Computed values

We ran LAK on tetragonal Ir1 O6 Sr2 V1 in I4/m and found that its computed smallest valence-to-conduction band gap at the same k-point is 0.554 eV.
When C15 NbCo₂ (biaxially strained by -2.25% in the (110) plane) is calculated with DFT (PBE), the D_calc is 9.490 g/cm3, the ⟨d_NN⟩ is 2.459 angstrom, the distance from niobium to the closest atom in its first coordination shell is 2.709 angstrom, the largest Nb–ligand distance in the first coordination shell is 2.906 angstrom and the out-of-plane strain normal to (110) is 1.839 %.
We ran r2SCAN+D4 on trigonal CaMg₂N₂ (calcium magnesium nitride) in P-3m1 and found that its harmonic average of the effective mass of holes over crystal directions is 0.588 m0, its Hill shear modulus is 83.87 GPa, its aggregate Young's modulus Y (VRH) is 201.5 GPa, its c11 is 235.8 GPa and its c12 is 66.01 GPa.
When CdS in P63mc is calculated with DFT (PBE) (remark: without LO-TO splitting), the highest Γ-point phonon frequency is 281 cm^-1. In experiments on CdS (F-43m), the highest zone-centre phonon is 246 cm⁻¹ (film, 4.1 nm, 100 K, in situ resonant Raman).
We ran CHGNet 0.3.0 (machine-learned potential) on AuCuSn2 in Pnnm (+2% uniaxial strain along [001], other dimensions held) and found that its energy relative to the unstrained structure is 1.986 meV atom⁻¹ and its σ_uniaxial (tensile > 0) is 1.408 GPa.
When hexagonal Ge3 Hf3 N8 in P-6 (at p = 10 GPa) is calculated with HSEsol, the computed smallest valence-to-conduction band gap at the same k-point is 2.067 eV.
We ran DFT (PBEsol) on orthorhombic ordered SrHf₀.₅Ti₀.₅O₃ in Pmm2 ([001], [010] shear strain component = +1.2%) and found that its ⟨d_NN⟩ is 2.087 angstrom, its distance from strontium to the closest atom in its first coordination shell is 2.668 angstrom and its largest Sr–ligand distance in the first coordination shell is 3.118 angstrom.
We ran SevenNet-l3i5 (machine-learned potential) on Ag2Cu2Al3 in I4mm (remark: doubtful: it relaxed to a cell whose proportions differ from the given one's by over 8%) and found that its c11 is 107.4 GPa, its c12 is 109.0 GPa, its c13 is 104.5 GPa, its c33 is 123.2 GPa and its c44 is 33.58 GPa.
When trigonal Co2 Ir1 Ni1 in P3m1 (+0.5% strain applied along the [1-100] axis) is calculated with DFT (PBE), the net spin moment is 1.1 μB/atom.
When cubic Cs₂HfI₆ (cesium hexaiodohafnate) in Fm-3m (biaxially strained by +3% in the (110) plane) is calculated with DFT (PBE), the average volume per atom is 51 Å3/atom. Measurements on unstrained Cs2HfI6 (Fm-3m) find a volume of 43.46 Å³/atom (diffraction).
When monoclinic ordered Cd₁.₅Mg₀.₅SnO₄ in Pm is calculated with PW91, the effective mass of electrons is 0.18 m0.
We ran GLLB-SC on trigonal S2 Se1 Zn3 in P3m1 (biaxially strained by -2.4% in the (11-20) plane) and found that its harmonic average of the effective mass of holes over crystal directions is 0.391 m0.
We ran PBE+D3(BJ) on trigonal B2 C2 Hg1 Li1 in P-3m1 (at p = 2 GPa) and found that its volumetric strain is -2.276 %.
We ran PET-OMAD-S (machine-learned potential) on Li6InAuS4 in R-3 and found that its c44 is 3.70 GPa, its Voigt-Reuss-Hill Poisson ratio ν_VRH is 0.407, its v_L (polycrystal) is 3.102 km/s, its transverse wave speed c_T in a polycrystalline solid is 1.227 km/s and its Θ_D (elastic) is 158.1 K.
We ran DFT (PBEsol) on orthorhombic ordered Ga₀.₅Al₀.₅P₀.₅Sb₀.₅ in Pmm2 (+2% biaxial strain in (010), no Poisson relaxation) (remark: doubtful: the gap is so narrow that the bands may be crossed or inverted) and found that its computed smallest valence-to-conduction band gap at the same k-point is 0.172 eV.
When CsCl-type ZrPd is calculated with DFT (PBE) (remark: without LO-TO splitting), the highest Γ-point phonon frequency is 136 cm^-1.
We ran DFT (PBEsol) on orthorhombic Ge1 Sc2 Se2 Te2 in Imm2 (remark: doubtful: the gap is so narrow that the bands may be inverted) and found that its harmonic average of the effective mass of holes over crystal directions is 0.246 m0.
We ran GFN1-xTB (tight binding) on trigonal As5 Ga6 Sb1 in P3m1 and found that its average volume per atom is 25 Å3/atom.
When monoclinic Cd1 Pb1 S2 in Cm (lattice fixed to that of PbCdSe₂) is calculated with r2SCAN+rVV10, the ⟨d_NN⟩ is 2.584 angstrom and the mean distance between the S site and its first-shell neighbors is 2.807 angstrom.
We ran r2SCAN meta-GGA on trigonal Ag1 Cl2 Cu1 in P3m1 and found that its effective mass of electrons is 0.26 m0.
We ran GLLB-SC on hexagonal ordered Si₀.₅Ge₀.₅C in P-6m2 (biaxially strained by -0.75% in the (10-10) plane) and found that its computed smallest valence-to-conduction band gap at the same k-point is 3.395 eV.
We ran DFT (PBEsol) on V3MoO6 in R3 (+0.8% biaxial strain in the (0001) plane) and found that its net spin moment is 0.3 μB/atom.
We ran PET-OMAD-S (machine-learned potential) on trigonal ordered Mg₀.₅Zn₀.₅Se in P3m1 (biaxially strained by +0.8% in the (0001) plane) and found that its average volume per atom is 24 Å3/atom.
We ran r2SCAN meta-GGA on TaWN2 in Pmm2 (Pmm2 order with 50% unlike pairs) (remark: doubtful: it includes the strain energy of another functional's geometry) and found that its E − E(Pmm2 order, 33% unlike pairs) is -8.885 meV atom⁻¹.